DFT results

Q: What does r2SCAN give for ZrNb2H4 (Fd-3m)?
A: The magnetization M is 0.00 μB per atom.

Task: estimate the r2SCAN+rVV10 result for TlPbF3 (R-3c).
Answer: magnetization M 0.00 μB per atom

Q: What does r2SCAN+U+rVV10 give for WCl₄ (P1̄, triclinic)?
A: The density ρ is 4.37 g/cm3 and the formation energy with respect to competing phases is 33 meV atom⁻¹.
When WCl4 (orthorhombic) is measured, the density is 4.624 g/cm³.

Q: What does PBEsol+DMFT at 600 K give for SrMnHf₂O₆ (Pmc2₁, orthorhombic) (double counting: following, kelvin: 600)?
A: The DMFT magnetic-ion character of the band-edge states (lesser of the two edge values, 0 if there is no gap or a broad band defines it) is 6 % and the average long-lived magnetic moment of the Mn atoms from DMFT is 4.8 μB.

Q: What does HSE06 give for SrO₂ (I4/mmm, tetragonal)?
A: The computed VBM–CBM gap is 4.60 eV.

Task: estimate the r2SCAN with spin-orbit coupling in second variation result for BaMnGe (P4/nmm, tetragonal).
Answer: r2SCAN orbital moment on the atom with the largest magnetic moment 0.004 μB

Q: What does r2SCAN give for 12R-BaFeO₃ (remark: the magnetic order is undecided)?
A: The largest local moment is 3.61 μB, the magnetic polarization J is 0.27 T and the E(lowest non-FM order) − E(FM) is -110 meV per magnetic atom.
As measured, BaFeO3 (cubic perovskite, Pm-3m) has a saturation moment per atom of 0.7 μB (powder, in a saturating field, magnetisation).

Q: What does r2SCAN+rVV10 give for Cs₂NaI₇ (I4/mmm, tetragonal)?
A: The cell volume per atom is 47.9 Å3/atom.

Task: estimate the r2SCAN result for GeSi2P4 (I-4).
Answer: magnetization M 0.00 μB per atom

Task: estimate the PBE result for LuMgRhSn (F4̄3m, cubic).
Answer: ΔEf -0.46 eV per atom

Q: What does r2SCAN give for Ca2PbIrO6 (P21/c)?
A: The density ρ is 7.52 g/cm3, the formation energy with respect to competing phases is 74 meV atom⁻¹ and the atomization energy per atom is 5.01 eV per atom.

Q: What does PBE give for FeScSbO₆ (P312, trigonal)?
A: The density ρ is 5.23 g/cm3, the atomization energy per atom is 5.26 eV per atom and the electronic density of states at the Fermi level N(EF) is 0.43 per eV per atom.

Task: estimate the HSE06 (with PBE's spin-orbit coupling added) result for KY₂CuS₄ (Cmcm, orthorhombic) (gap: HSE06, wavelength: 589, thickness: 500).
Answer: computed offset of the smallest direct gap above the band gap in the presence of spin-orbit interaction 0.14 eV

Q: What does r2SCAN give for Hf₂Fe (Fd3̄m, cubic)?
A: The cell volume per atom is 18.2 Å3/atom.
In the lab, Hf2Fe (Fd-3m) shows a volume of 18.11 Å³/atom (diffraction).

Q: What does r2SCAN give for LiCuGe (Pnma, orthorhombic) (spin polarization neglected)?
A: The cell volume per atom is 14.9 Å3/atom.

Task: estimate the r2SCAN+rVV10 result for C4H2O4 (P21/m).
Answer: cell volume per atom 9.3 Å3/atom

Task: estimate the r2SCAN result for CsRb₂BiF₆ (R3, rhombohedral).
Answer: electronic dielectric permittivity εel (r2SCAN meta-GGA) 2.20

Q: What does r2SCAN+rVV10 give for NaScS₂ (R3̄m, rhombohedral)?
A: The ΔEf is -2.04 eV per atom.

Q: What does r2SCAN give for cubic K₂SiF₆?
A: The density ρ is 2.82 g/cm3, the formation energy with respect to competing phases is -79 meV atom⁻¹ and the atomization energy per atom is 4.71 eV per atom.
In experiments on it, the density is 2.66 g/cm³ (cubic).

Task: estimate the DD-r2SCANH with spin-orbit coupling result for CrVO4-type TlPO₄.
Answer: computed VBM–CBM gap 3.79 eV

Q: What does HSE06 give for Mg2SnSe4 (I-4)?
A: The computed Eg (direct) is 2.34 eV.

Task: estimate the r2SCAN+U result for Y₃Fe₅O₁₂ (C2, monoclinic) (remark: the magnetic order is undecided).
Answer: magnetization M 0.25 μB per atom
Experiment gives Y3Fe5O12 (garnet, Ia-3d) a saturation moment per atom of 0.251 μB (0 K).

Task: estimate the r2SCAN+U result for Co3Si4O12 (C2).
Answer: cell volume per atom 10.9 Å3/atom

Q: What does r2SCAN give for Li₄PbO₄ (Cmcm, orthorhombic)?
A: The density ρ is 5.08 g/cm3, the formation energy with respect to competing phases is -13 meV atom⁻¹ and the atomization energy per atom is 4.02 eV per atom.
As measured, Li4PbO4 (Cmcm) has a density of 4.98 g/cm³ (orthorhombic).

Task: estimate the r2SCAN result for LiTiRuSb (F4̄3m, cubic).
Answer: ΔEf -0.63 eV per atom

Task: estimate the r2SCAN+U result for Na3Co2SbO6 (C2/m).
Answer: computed Eg (direct) 2.48 eV

Task: estimate the r2SCAN result for YAuSi (P6₃/mmc, hexagonal).
Answer: cell volume per atom 20.7 Å3/atom
Measurements on YAuSi (P63mc) find a volume of 20.03 Å³/atom (diffraction).

Q: What does r2SCAN+U+rVV10 give for Sr₂FeO₄ (Cmce, orthorhombic)?
A: The density ρ is 5.35 g/cm3 and the formation energy with respect to competing phases is -23 meV atom⁻¹.

Task: estimate the r2SCAN+rVV10 result for LiHS (Pmc21).
Answer: density ρ 1.44 g/cm3 and atomization energy per atom 3.21 eV per atom
When LiHS (P42/mmc) is measured, the density is 1.38 g/cm³.

Task: estimate the HSEsol result for LaCdAlS₄ (I4̄, tetragonal).
Answer: computed VBM–CBM gap 2.36 eV

Task: estimate the r2SCAN+U result for Tl₂MnF₆ (P4/nmm, tetragonal).
Answer: density ρ 6.14 g/cm3

Task: estimate the r2SCAN result for PaUPt₂ (F4̄3m, cubic).
Answer: magnetization M 0.75 μB per atom